Computed values

Li2AuSCl in Pnma
functional: HSE06
calculated VBM–CBM gap: 3.54 eV

NbRhSn half-Heusler
functional: HSE06
calculated VBM–CBM gap: 1.32 eV

Tb5OsIr in Cc
functional: r2SCAN
remark: 4f levels left out
calculated VBM–CBM gap: 0.00 eV

K4Au2O in I4/mmm
functional: HSE06
calculated VBM–CBM gap: 1.60 eV

cubic ThTaN3
functional: HSE06
calculated VBM–CBM gap: 0.90 eV

LaYO2Cl2 in Pmma
functional: HSE06
calculated VBM–CBM gap: 6.02 eV

Cs6GaSb3 in P2_1/m
functional: HSE06
calculated VBM–CBM gap: 1.21 eV

Sr2PoBr2 in P-3m1
functional: r2SCAN+rVV10
calculated VBM–CBM gap: 3.04 eV

YbMg2Bi2 in P-3m1
functional: r2SCAN+rVV10
calculated VBM–CBM gap: 0.00 eV
experimental value: band gap = 0.3 eV (powder, thermal gap from Arrhenius fit of intrinsic resistivity)

Cs2PbSn in C2/c
functional: HSE06
calculated VBM–CBM gap: 1.37 eV

PtAs2 in Pa-3
functional: HSE06
calculated VBM–CBM gap: 0.68 eV
experimental value: band gap = 0.55 eV

ordered YBr0.5Cl2.5 in P2_1/m
functional: r2SCAN+rVV10
calculated VBM–CBM gap: 3.88 eV